* BeAg2TiSe4 [I-4], at 3 GPa: CAM-B3LYP lowest optical phonon at the zone centre (negative if imaginary) 35.77 cm⁻¹
* Cu2GaBTe3Se [P1]: DFT (PBEsol) hole mass (harmonic mean over directions) 0.180 m_e, shear modulus (Hill average) 34.06 GPa, Young's modulus (Hill average) 87.81 GPa, highest zone-centre vibration of the computed cell 510.4 cm⁻¹, energy of mixing from Cu2GaBSe4 and Cu2GaBTe4 in the I-4 structure 12.53 meV/atom, Poisson's ratio (Hill average) 0.289
* B2 AuZn [Pm-3m]: hybrid DFT (HSE06) volume 15.9 Å³ per atom [experiment: volume = 15.48 Å³/atom (diffraction)]
* orthorhombic NbHfC [Pmn21, #31]: DFT (r2SCAN) volume 15.2 Å³ per atom
* trigonal YLi2NaP2 [P-3m1, #164]: DFT (PBEsol) mean electron effective mass 0.41 electron masses
* rhombohedral Ba3SiSeS3O [R3m, #160]: DFT (PBEsol) static dielectric constant 12.8
* hexagonal AlNbMn [P63/mmc, #194], with the lattice vectors of TiNbAl: DFT (r2SCAN) net magnetic moment 0.92 μB per atom
* rhombohedral SnPbNa2Cl6 [R3, #146], uniaxial strain ε = -1% along [0001]: DFT (PBEsol) static dielectric constant 18.9
* V2MoAu [P4/mmm]: TPSS volume 14.9 Å³ per atom
* trigonal ZnSbAs [P3m1, #156]: r2SCAN+D4 volume 21.2 Å³ per atom
* tetragonal Ca3AsFBr2 [P4/mmm, #123]: TM mean electron effective mass 0.41 electron masses
* monoclinic Ga2S2Se [Cc, #9]: DFT (r2SCAN) (remark: doubtful: two programs disagree under PBEsol) mean distance to the nearest neighbour 2.274 Å